Simulation summary

At the PET-OMat-S (machine-learned potential) level, VCr3Te6 in #148 shows a heat of formation of -0.26 eV/atom.

According to SevenNet-0 (machine-learned potential), Fe2Pt3Ni in #10 has a heat of formation of -0.15 eV/atom.

According to DFT-PBE, Hf2TiN3 in Immm (remark: doubtful: it includes the strain energy of another functional's geometry) has a heat of formation of -1.80 eV/atom.

At the MACE-MPA-0 (machine-learned potential) level, VSnS2Se2 in #12 (remark: doubtful: it includes the strain energy of another functional's geometry) shows a heat of formation of -0.46 eV/atom.

According to DFT-PBE, Hf4Ni4SiGe3 in #215 has a heat of formation of -0.76 eV/atom.

According to DFT (r2SCAN), a two-dimensional crystal of ordered Sb2Se1.5Te1.5 in #10 (1L nanosheet) (remark: doubtful: it includes the strain energy of another functional's geometry) has a heat of formation of -0.17 eV/atom.

According to PET-OMAD-S (machine-learned potential), In8PN3As4 in #160 has a heat of formation of 0.06 eV/atom.

At the DFT-PBE level, IrPd3 in #221 shows a heat of formation of 0.14 eV/atom.

According to PET-OMAD-S (machine-learned potential), Sn2Si4C5Ge in #8 has a heat of formation of 0.36 eV/atom.

According to DFT-PBEsol, Ti3MoN2 in #44 has a heat of formation of -1.22 eV/atom.

At the PBE+D3(BJ) level, a two-dimensional crystal of CuAl2S4 in #160 (1L nanosheet) shows a heat of formation of -0.76 eV/atom.

At the DFT-PBEsol level, Rb2LiRhCl6 in #164 shows a heat of formation of -1.52 eV/atom.

According to MACE-MPA-0 (machine-learned potential), Mn3Co3AsP2 in #189 has a heat of formation of -0.50 eV/atom.

According to DFT-PBE, B2 ScAg in Pm-3m (remark: doubtful: it includes the strain energy of another functional's geometry) has a heat of formation of -0.28 eV/atom. In the lab, it shows a formation enthalpy of -52.5 kJ/mol, or -0.272 eV/atom.

According to DFT-PBEsol, YScSi2O7 in C2 has a heat of formation of -3.31 eV/atom.

At the DFT (LDA) level, ordered In0.5Ga0.5Se in #160 (remark: doubtful: it includes the strain energy of another functional's geometry) shows a heat of formation of -0.49 eV/atom.

At the PET-MAD-S 1.6 (machine-learned potential) level, TaNbS2Se2 in #8 (remark: doubtful: it includes the strain energy of another functional's geometry) shows a heat of formation of -1.08 eV/atom.

At the DFT-PBE level, YLuS3 in #155 shows a heat of formation of -2.04 eV/atom.

According to DFT-PBE, Al3Co in #221 has a heat of formation of -0.21 eV/atom. In the lab, Al3Co (phase not stated) shows a formation enthalpy of -36.4 kcal/mol (298 K).

According to DFT (LDA), Mg2CdHg2S2Te3 in Cm has a heat of formation of -0.57 eV/atom.

According to DFT-PBE, ScHfZr3AlN2 in #156 (remark: doubtful: it includes the strain energy of another functional's geometry) has a heat of formation of -1.04 eV/atom.

According to DFT (r2SCAN), copper(I) oxide (Cu2O) in #224 (remark: doubtful: it includes the strain energy of another functional's geometry) has a heat of formation of -0.49 eV/atom. In experiments on Cu2O (Pn-3m), the formation enthalpy is -169 kJ/mol (298 K).

According to MACE-MPA-0+D3(BJ) (machine-learned potential), a sheet of Ge6As5P has a heat of formation of 0.10 eV/atom.

According to rev-vdW-DF2, a two-dimensional crystal of In3GaSe3S in #8 (1L nanosheet) has a heat of formation of -0.46 eV/atom.

According to MS2, Ru9Hg3B2C in #164 (remark: doubtful: it includes the strain energy of another functional's geometry) has a heat of formation of 0.36 eV/atom.

According to PET-OMat-S+D3(BJ) (machine-learned potential), Al2PAs in R3m has a heat of formation of -0.49 eV/atom.

According to DFT-PBEsol, In3Ga3Sb2As4 in #8 has a heat of formation of -0.16 eV/atom.

According to DFT-PBEsol, ZrTiSi2 in Pmc21 (remark: doubtful: it includes the strain energy of another functional's geometry) has a heat of formation of -0.91 eV/atom.

According to MACE-MPA-0 (machine-learned potential), a two-dimensional crystal of CdCl2-type nickel(II) iodide in #166 (1L nanosheet) (remark: not the ground state; doubtful: it includes the strain energy of another functional's geometry) has a heat of formation of -0.25 eV/atom.

At the PBE+D3(BJ) level, InAlTe3 in Cm shows a heat of formation of -0.27 eV/atom.

According to DFT-PBEsol, ordered Sn0.5Ge2.5N4 in #82 has a heat of formation of -0.02 eV/atom.

At the DFT-PBEsol level, SnSi2 in #74 shows a heat of formation of 0.13 eV/atom.